First-principles data

MgZn$_{2}$S$_{3}$ (Cm), chemically ordered, Imm2; PET-OMat-S (machine-learned potential); volume 21.2 Å³ per atom
LiLaVO$_{4}$ (P4/nmm), in the ferromagnetic phase; PBEsol+U (remark: doubtful: it relaxed to a cell whose proportions differ from the given one's by over 8%); volume 11.6 Å³ per atom
ZnSe (P4/nmm); PET-OMat-S+D3(BJ) (machine-learned potential); volume 21.4 Å³ per atom [measured: ZnSe (F-43m): volume = 22.55 Å³/atom (diffraction)]
KZrPBr$_{2}$ (P-6m2); PBE; volume 32.1 Å³ per atom
MgZnO2 (P3m1); PBE; volume 12.3 Å³ per atom
YGa$_{3}$ (Pm-3m); SCAN; volume 19.0 Å³ per atom
ordered Si$_{0.5}$Ge$_{0.25}$Sn$_{0.25}$ (Cm); MACE-MPA-0 (machine-learned potential); volume 24.5 Å³ per atom
SnSiGe2 (P3m1), -3% uniaxial strain along [11-20]; GFN1-xTB (tight binding); volume 25.4 Å³ per atom
Sr$_{3}$P$_{2}$As$_{4}$Cl$_{4}$ (P3m1); optB88-vdW; volume 26.2 Å³ per atom
ordered Sn$_{0.5}$Si$_{0.5}$O$_{2}$ (C222$_{1}$); PBE; volume 17.4 Å³ per atom
PdAuAg$_{6}$ (P4/mmm), -3% [001] uniaxial strain; EAM (force field); volume 16.5 Å³ per atom
alpha-Ga$_{2}$O$_{3}$ (R-3c); MACE-MPA-0 (machine-learned potential); volume 10.0 Å³ per atom [measured: Ga2O3 (C2/m): volume = 10.44 Å³/atom (273 K, diffraction)]